| Crystal | Symmetry | System | Method | Remark | Result | expt. |
|---|---|---|---|---|---|---|
| SrCaCu2P2 | P-3m1 | (11-20) surface, 8.0 Å film | PBEsol | - | ionization potential 3.46 eV | - |
| O4 Pd1 Ru1 (100) | Cmmm | t$_{film}$ = 9.5 Å | PBEsol | - | near-Fermi-level density of states (DOS, window half-width ≈ 0.2 eV) 0.652 states/eV per atom | - |
| tellurium (Te) | P3$_1$21 | (0001) face, t$_{film}$ = 4.0 Å | PBEsol+D3(BJ) | doubtful | work function Φ 4.28 eV | Te (A8, P3121): work function = 4.73 eV (thermionic) |
| Ce1 Li3 Sb2 (10-10) | P-3m1 | t$_{film}$ = 3.9 Å | HSE06 | doubtful | work function Φ 2.98 eV | - |
| Hf2 Ru1 Zn1 | P4/mmm | - | rMS-RPBEl | doubtful | average v$_F$ 3.727 10⁵ m/s | - |
| CrGa2Sb2 | Ibam | (010) surface, 5.8 Å film | HSE06 | doubtful: it includes the strain energy of another functional's geometry | surface energy σ 0.19 J/m2 | - |
| Ba1 Bi2 Mg2 | I4/mmm | V$_\text{Mg}^{0}$, calculated in a cell of 45 atoms | r2SCAN | - | average outward movement of the atoms coordinating the defect site -0.054 Å; maximum change in position of a host atom 0.171 Å | - |
| Ag3 Al1 (11-20) | P-6m2 | t$_{film}$ = 5.8 Å | PBEsol | doubtful | near-Fermi-level density of states (DOS, window half-width ≈ 0.2 eV) 0.330 states/eV per atom | - |
| Co1 Mn1 Ni2 (100) | I4/mmm | t$_{film}$ = 5.2 Å | r2SCAN | - | near-Fermi-level density of states (DOS, window half-width ≈ 0.2 eV) 0.696 states/eV per atom; spin polarisation of the electronic states near the Fermi level -53.95 %; maximum spin magnetic moment on a single atom 3.961 Bohr magnetons | - |
| Al1 As4 In3 | P3m1 | As$_\text{Al}^{0}$, calculated in a cell of 32 atoms | optB86b-vdW | - | calculated E$_{LUMO}$ − E$_{HOMO}$ 0.000 eV | - |
| Al4 In1 P1 Sb4 (100) | I-4 | t$_{film}$ = 9.6 Å | MGGAC | - | electron affinity 4.51 eV | - |
| Y2Zr2O7 | C2/m | (010) surface, 4.7 Å film | LDA | doubtful: it includes the strain energy of another functional's geometry | surface energy σ 1.45 J/m2 | - |
| Al1 Ba3 O1 | Pm-3m | - | PBEsol+D3 | - | cell volume per atom 31.2 Å3/atom | - |
| Cs3 F6 Ga1 | R-3 | - | PET-MAD-S 1.6 (machine-learned potential) | - | cell volume per atom 20.7 Å3/atom | Cs3 F6 Ga1 (Fm-3m): volume = 21.08 Å³/atom (diffraction) |
| dicalcium nitride hydride (Ca$_2$NH) | R-3m | - | DD-RSH-CAM | - | calculated maximum bandgap in the neighbourhood of the Fermi energy 3.591 eV; calculated E$_{LUMO}$ − E$_{HOMO}$ 3.591 eV | - |
| Cu1 In1 O3 (11-20) | R3m | t$_{film}$ = 8.5 Å | r2SCAN | - | average nearest-neighbor distance 1.895 Å; film thickness (nucleus to nucleus) 6.974 Å; closest atom–atom distance 1.802 Å | - |
| Al1 Lu2 O6 Sc1 | R3 | Hf$_\text{Sc}$, 1 out of 4 | HSE06 | - | calculated maximum bandgap in the neighbourhood of the Fermi energy 4.146 eV; calculated E$_{LUMO}$ − E$_{HOMO}$ 1.362 eV; cell spin magnetic moment 1 Bohr magnetons; maximum spin magnetic moment on a single atom 0.097 Bohr magnetons | - |
| In2 Ni4 Sb2 Ti3 Zr1 | C2 | - | r2SCAN+rVV10 | doubtful: it includes the strain energy of another functional's geometry | enthalpy of mixing ΔH$_{mix}$ from the I-42d end members Ti$_2$Ni$_2$InSb and Zr$_2$Ni$_2$InSb 13.61 meV/atom | - |
| yttrium indate (YInO$_3$) | P6$_3$cm | Ni$_\text{In}$, 1 out of 6 | HSE06 | doubtful: it includes the strain energy of another functional's geometry | energy of substitution 2.22 eV | - |
| In4AlAs4Sb | Cm | - | r2SCAN | - | cell volume per atom 28.6 Å3/atom | - |
| Hf1 N1 Zr2 | R-3m | - | r2SCAN | - | cell parameter a 3.237 Å; unit-cell edge length c 23.64 Å; crystallographic density D$_x$ 8.711 g/cc; average nearest-neighbor distance 2.519 Å; closest atom–atom distance 2.284 Å | - |
| Ag1 Cu1 Sn1 Te3 | P2$_1$/m | V$_\text{Cu}^{0}$, calculated in a cell of 24 atoms | r2SCAN | doubtful: the cells may differ in a second way, such as a distortion that only some of them made, so their differences needn't come from the stated change | near-Fermi-level density of states (DOS, window half-width ≈ 0.4 eV) 0.472 states/eV per atom | - |
| B8 La1 | P6/mmm | - | PBEsol | - | cell volume per atom 15.1 Å3/atom | - |
| Ta6V7 | R-3m | (10-11) surface, 8.5 Å film | r2SCAN+SOC | - | near-Fermi-level density of states (DOS, window half-width ≈ 0.2 eV) 1.161 states/eV per atom | - |
| Al1 Bi1 S2 (11-20) | R-3m | t$_{film}$ = 7.0 Å | HSE06 | - | calculated bandgap energy 0.62 eV | - |
| C2 Se1 Te1 Zr4 | P-6m2 | - | r2SCAN | - | cell parameter a 3.522 Å; unit-cell edge length c 12.92 Å; crystallographic density D$_x$ 7.122 g/cc; average nearest-neighbor distance 2.486 Å; closest atom–atom distance 2.350 Å | - |
| Ba3 Pd1 Sr2 (010) | Immm | t$_{film}$ = 9.3 Å | r2SCAN+SOC | - | work function Φ 2.42 eV | - |
| Hf2 Ru1 Si2 (100) | P4/mbm | t$_{film}$ = 18.8 Å | PBEsol | - | surface energy σ 2.52 J/m2 | - |
| Ag1 Au5 | P4/mmm | C$_\text{i}^{0}$, calculated in a cell of 24 atoms | r2SCAN | - | near-Fermi-level density of states (DOS, window half-width ≈ 0.4 eV) 0.302 states/eV per atom | - |
| Bi1 O4 Y1 | P2/c | - | LDA | - | orientationally averaged effective hole mass (harmonic average) 2.312 m_0 | - |
| Rh3 W2 Zn1 (110) | P4/mmm | t$_{film}$ = 3.9 Å | PBEsol | - | calculated bandgap energy 0.00 eV | - |
| Pd3 Se2 Te8 Ti2 | P3m1 | Nb$_\text{Ti}$ (next to 3 Se and 3 Te), 1 out of 6 | optB88-vdW | doubtful: it includes the strain energy of another functional's geometry | energy of substitution 1.26 eV | - |